Calculated properties

| formula | symmetry | case | method | remark | result | measured |
|---|---|---|---|---|---|---|
| PbCs2Ge | I-42d, #122 | - | DFT-HSE06 | - | computed VBM–CBM gap 1.12 eV | - |
| SnZr3O8 | Pmmm, #47 | - | a calculation of effective masses (r²SCAN on HSE06's structure, without spin-orbit coupling) | - | splitting between the top two valence bands at the VBM 0.60 eV | - |
| TaTi4N3 | Cmcm, #63 | - | DFT-r2SCAN | - | signed distance to the hull of all other phases (positive above) 48 meV atom⁻¹; density of states at the Fermi energy 0.57 per eV per atom | - |
| Zn2AsBr | I-42d, #122 | - | HSE06+D3 | - | volume per atom 24.3 Å³ per atom | - |
| TlGeO3 | Pm-3m | - | r²SCAN+rVV10, from the Fermi surface | - | average plasma frequency 4.45 eV | - |
| InMg3B2 | P3m1, #156 | - | DFT-r2SCAN | - | net magnetic moment μ 0.00 μB per atom | - |
| Li6Cu2ZnGe3 | Imm2 | (101) surface | r²SCAN+rVV10 | - | γ_surf 0.93 J m-2 | - |
| Ge5P12S5 | Pm, #6 | - | r²SCAN+rVV10 | - | net magnetic moment μ 0.00 μB per atom | - |
| Cr2Np2C3 | C2/m, #12 | - | DFT-r2SCAN | - | net magnetic moment μ 0.00 μB per atom | - |
| TiSc3B8 | Cmmm, #65 | - | DFT-r2SCAN | - | maximum local magnetic moment 0.06 μB; saturation magnetisation μ_0M_s 0.02 T; abs((N_↑ − N_↓)/(N_↑ + N_↓)) at EF 11 % | - |
| MnLa | Pm-3m, #221 | double counting: fixed, bands: r2scan, kelvin: 600, wavelength: 5000 | r²SCAN+DMFT at 600 K with a fixed double counting | - | band gap in the paramagnetic state (DMFT optics) 0.0 eV; R(5000 nm) from DMFT 82 %; α(5000 nm) from DMFT 24.6 per μm; ∫σ_DMFT(ω)dω/∫σ_band(ω)dω for ħω below 0.5 eV 57 %; share of incident solar energy absorbed by a flat surface in DMFT 40 %; T_vis of a 10 nm metal film from DMFT 31 % | - |
| W2RhPt3 | Cm | - | DFT-r2SCAN | - | formation energy -0.34 eV atom⁻¹ | - |
| Hf3NH3 | R3m, #160 | - | DFT-r2SCAN | - | volume per atom 10.5 Å³ per atom | - |
| CoFe4Te4 | Pmm2 | (110) surface | DFT-r2SCAN | - | γ_surf 0.81 J m-2 | - |
| Al2PN | I-42d, #122 | - | DFT-r2SCAN | - | computed VBM–CBM gap 1.85 eV | - |
| Be3Si2O7 | R32, #155 | - | DFT-r2SCAN | - | net magnetic moment μ 0.00 μB per atom | - |
| TiRe5O18 | P-3m1 | - | DFT-r2SCAN | - | lowest plasma energy Ep over electric-field directions 3.39 eV; median-to-maximum ratio of the plasma frequencies along the three principal axes 1; planar-surface αs 50 %; luminous transmittance in daylight (10 nm film) 92 %; plasmonic figure of merit −ε′/ε″ at 633 nm 0.00; R(633 nm) 3 % | - |
| Sn3AgPt2Th2Tm | Amm2, #38 | - | r²SCAN+rVV10 | - | bulk modulus 112 GPa | - |
| Ag2SrKSb2 | P-3m1, #164 | - | DFT-r2SCAN | - | bulk modulus 34 GPa | - |
| SnRa3S | Pnma, #62 | - | DFT-r2SCAN | - | bulk modulus 25 GPa | - |
| Ta5W4B2 | Cmmm | (111) surface | DFT-r2SCAN | - | γ_surf 3.21 J m-2 | - |
| RuWTa2 | Fm-3m, #225 | gap: HSE06, wavelength: 248, period: 100, width: 30, height: 150 | an index that was given by hand | with an index that was given by hand | polarization extinction ratio (PER) of the wire grid at 248 nm 47.8 dB; pass-axis transmittance of the wire grid at 248 nm 40 %; film refractive index at 248 nm 2.84; imaginary refractive index k of the film at 248 nm 1.76 | - |
| Al2Ba3Sb4 | C2/m, #12 | - | DFT-HSE06 | - | formation energy -0.87 eV atom⁻¹ | - |
| Y2Ti2O7 | P21 | - | DFT-r2SCAN | - | bulk modulus 172 GPa | Y2Ti2O7 (Fd-3m): bulk modulus 170.7 GPa (single crystal, resonant ultrasound spectroscopy) |